NiCoFe2 (space group Pmm2, no. 25); EAM (force field) (remark: doubtful: it relaxed to a cell whose proportions differ from the given one's by over 8%); minimum optical phonon frequency ω_min at the Γ point (imaginary modes negative): 73.66 cm⁻¹
Ta3SbO10 (space group Pmm2, no. 25), +2.4% axial strain in the [001] direction; DFT-PBEsol; hole eff. mass (directional harmonic avg.): 2.287 m₀; elastic strain energy: 6.443 meV atom⁻¹; σ (uniaxial, tension positive): 6.313 GPa
lanthanum yttrium sulfide (space group P3m1, no. 156); GW (G0W0@PBE); calculated band gap: 3.08 eV [experiment: LaYS3 (P21/m): band gap = 2.0 eV (at an unstated temperature)]
GaInSb2 (space group P3m1, no. 156), -1% axial strain in the [11-20] direction; DFT-PBEsol; elastic strain energy: 0.644 meV atom⁻¹; σ (uniaxial, tension positive): -0.622 GPa
Cu2SnGeO6 (space group R3), at 4 GPa; DFT-HSE06; largest atomic spin magnetic moment: 0.741 Bohr magnetons
tetragonal BaTiO3 (space group P4mm), +1% biaxial strain in the (001) plane; DFT-PBEsol; elastic strain energy: 2.208 meV atom⁻¹; half-trace of the in-plane stress tensor (compression negative): 2.869 GPa
BaNi2As2 (space group C2/m), +2% biaxial strain in the (001) plane; CHGNet 0.3.0 (machine-learned potential); volume per atom: 20.7 Å³ per atom
C15 Al2Ca (space group Fd-3m, no. 227); DFT-PBEsol; average DOS within approximately ±0.2 eV of the Fermi level: 0.453 states/eV per atom